Calculated properties

Cs₆OCl₄ (R3̄c), +1.6% uniaxial deformation along [112̄0], cell otherwise fixed by PBE0@PBE -> calculated band gap 4.42 eV
C49-TiSi₂, uniaxially strained by +0.75% along [010] by PBEsol -> calculated band gap 0.00 eV [experiment: unstrained TiSi2 (C49, Cmcm): band gap = 0 eV (metallic, no gap)]
Ge₅SnN₈ (I4̄) by PBEsol -> calculated band gap 1.35 eV
c-BP by GW (G0W0@PBE) -> calculated band gap 1.95 eV [experiment: band gap = 2.0 eV (300 K)]
Ca2H3NO6 (P-62m) by HSE06@PBE -> calculated band gap 4.91 eV
beta-GaS (P6₃/mmc), starting from the P63/mmc structure by GW (G0W0@PBE) -> calculated band gap 2.45 eV [experiment: band gap = 2.58 eV (2H beta layered hexagonal, 300 K, optical absorption)]
rock-salt PbTe by PBE0 -> calculated band gap 1.49 eV [experiment: band gap = 0.3 eV (rock-salt)]
NaCO2 (P21/c), -0.5% uniaxial strain along [010] by HSE06@PBE -> calculated band gap 5.25 eV
TiSiC₂ (P3m1), cell parameters taken from HfSiC₂ by LDA -> calculated band gap 0.91 eV
Nb3VWC5 (R3m) by AM05 -> calculated band gap 0.00 eV
W₂Mo₂Se₃Te₅ (P3m1), -0.8% (0001) biaxial strain by rev-vdW-DF2 -> calculated band gap 0.34 eV
TaSbO₅ (I4mm) by PBE -> calculated band gap 1.93 eV
SnSi₄C₂Ge₃ (Cm) by AM05 -> calculated band gap 0.00 eV
CuPt-type InGaP₂, uniaxially strained by +0.5% along [0001] by WC -> calculated band gap 0.61 eV [experiment: unstrained Ga0.5In0.5P (CuPt-ordered, R3m): band gap = 1.85 eV (298 K, ordered alloy, smallest gap observed)]
Cd₄Zn₂S₅Te (P3m1) by HSE03 -> calculated band gap 0.96 eV
YGa₂InN₄ (I4̄m2) by HSE03 -> calculated band gap 1.12 eV
LuTaO₄ (P4̄m2), external pressure of 4.5 GPa by HSE06@PBE -> calculated band gap 4.51 eV
SnSi₅C₆ (R3), -2.25% uniaxial deformation along [11̄00], cell otherwise fixed by PBE -> calculated band gap 2.17 eV
BaCaTi₂O₆ (P4/mmm), cell parameters taken from BaCaZr₂O₆ by BLYP -> calculated band gap 1.41 eV
PtPb₄ (Ccce), cell parameters taken from PtSn₄ by PBE -> calculated band gap 0.00 eV [experiment: unstrained PtPb4 (P4/nbm): band gap = 0 eV (a metal, no gap)]
Na₅MnO₅ (C2/c), without spin polarization by PBE+U -> calculated band gap 0.49 eV
Sn (Ia-3) by PBE+D3(BJ) -> calculated band gap 0.00 eV [experiment: Sn (α): band gap = 0.0 eV (300 K, direct)]
MgSnZn₂O₄ (P4̄2m), uniaxially strained by -1.6% along [001] by HSE06@PBE (remark: doubtful: the step to a band edge, which was taken from another method's bands, may not hold here) -> calculated band gap 1.48 eV
PbSbO₃ (Pm3̄m) by PW91 -> calculated band gap 0.00 eV